First-principles data

We ran HSEsol on MnWO4 (manganese(II) tungstate) (space group P2/c, no. 13) and found that its largest single-site spin moment (m_max) is 4.547 Bohr magnetons. Experimentally, it has an ordered moment of 4.5 μB (wolframite, monoclinic P2/c, for Mn, 9 K, neutron diffraction). We ran MS-B86bl on Co4CuPt3 (space group Cm, no. 8) and found that its net spin moment is 1.10 μ_B/atom. When BaCrPO6 (space group P312) (on the lattice of BaMoPO6) is calculated with WC, the largest single-site spin moment (m_max) is 1.061 Bohr magnetons. We ran PET-OMAD-S (machine-learned potential) on ordered Cs0.75Na0.25Te (space group Immm, no. 71) (-1.6% axial strain in the [001] direction) and found that its strain-induced change in total energy is 0.866 meV/atom and its uniaxial stress σ (positive in tension) is -0.364 GPa.